DFT results

We ran HISS on MgCoGa (I4mm) (remark: doubtful) and found that its bulk modulus is 45 GPa.
When InGa4P5 (R3m) is calculated with PET-OMat-S (machine-learned potential), the bulk modulus is 71 GPa.
When VWRhAu (Pmmm) is calculated with DFT-PBEsol, the bulk modulus is 266 GPa.
We ran DFT-HSE06 on Ti4NiCu3 (P4mm) and found that its bulk modulus is 146 GPa.
We ran DFT-PBEsol on HfV3C4 (Pmm2) and found that its bulk modulus is 205 GPa.
We ran DFT-HSE06 on Mg2CdZnSe4 (I-42m) and found that its bulk modulus is 52 GPa.
When ZrSi3C4 (Amm2) is calculated with PET-OMAD-S (machine-learned potential), the bulk modulus is 180 GPa.
We ran PET-OMat-S (machine-learned potential) on InGa2Al2P5 (Cm) and found that its bulk modulus is 74 GPa.
We ran PET-OMAD-S (machine-learned potential) on GaAl3Sb4 (Pm) and found that its bulk modulus is 50 GPa.
We ran HSE06+D3(BJ) on Ti2SiPTe2 (P-4m2) and found that its bulk modulus is 76 GPa.
We ran DFT-PBEsol on Cu6ZnGa (P-6m2) and found that its bulk modulus is 154 GPa.
We ran DFT-HSE06 on LaRh2Si2C (I4/mmm) and found that its bulk modulus is 175 GPa.
When Na2YSbTe4 (P2/m) is calculated with DFT-PBEsol, the bulk modulus is 31 GPa.
We ran MACE-MPA-0 (machine-learned potential) on CrAu5 (P2/m) (remark: not the ground state) and found that its bulk modulus is 132 GPa.
We ran rVV10 on ZrTiO4Br4 (C2) and found that its bulk modulus is 19 GPa.
When silica (SiO2) (C222_1) (at 4 GPa) is calculated with DFT-PBEsol, the bulk modulus is 37 GPa. When SiO2 (rutile type, P42/mnm) at ambient pressure is measured, the bulk modulus is 306 GPa (single crystal, Brillouin scattering).
We ran SG4 on Ir2GaAl (P4/mmm) and found that its bulk modulus is 251 GPa.
When Ta3Mn3Ir3Al2Tl (Imm2) is calculated with SevenNet-0 (machine-learned potential), the bulk modulus is 170 GPa.
When K3AlP2 (Ibam) is calculated with DFT-PBEsol, the bulk modulus is 23 GPa.
When Sr3HfTi2Pt6 (Cmmm) is calculated with PET-OMat-S (machine-learned potential), the bulk modulus is 90 GPa.
When Cd2Hg2SeTe3 (Pmm2) is calculated with PET-OMat-S (machine-learned potential), the bulk modulus is 35 GPa.
When BaMgAu2Al2 (P-3m1) is calculated with DFT-PBEsol, the bulk modulus is 65 GPa.
We ran PET-MAD-S 1.6 (machine-learned potential) on In2SnTe5 (P1) and found that its bulk modulus is 15 GPa.
We ran DFT-PBEsol on Nb2MoRu (P4/mmm) and found that its bulk modulus is 249 GPa.
We ran DFT-HSE06 on HfFe5 (F-43m) and found that its bulk modulus is 153 GPa.
We ran PET-OMat-S (machine-learned potential) on CaPb4Se5 (I4/m) and found that its bulk modulus is 46 GPa.
When InAlTe3 (Cc) is calculated with PET-MAD-S 1.6 (machine-learned potential), the bulk modulus is 22 GPa.
When K4ZnSb2 (R-3m) is calculated with PET-OMAD-S (machine-learned potential), the bulk modulus is 13 GPa.
We ran SevenNet-l3i5 (machine-learned potential) on Mg6NPSb2 (Fm-3m) and found that its bulk modulus is 53 GPa.
When CaLa2HfO6 (R3) is calculated with DFT-r2SCAN, the bulk modulus is 115 GPa.
When CoAlSi (F-43m) is calculated with DFT-PBEsol, the bulk modulus is 157 GPa.
When Ca4H5F3 (P-43m) is calculated with DFT (LDA), the bulk modulus is 67 GPa.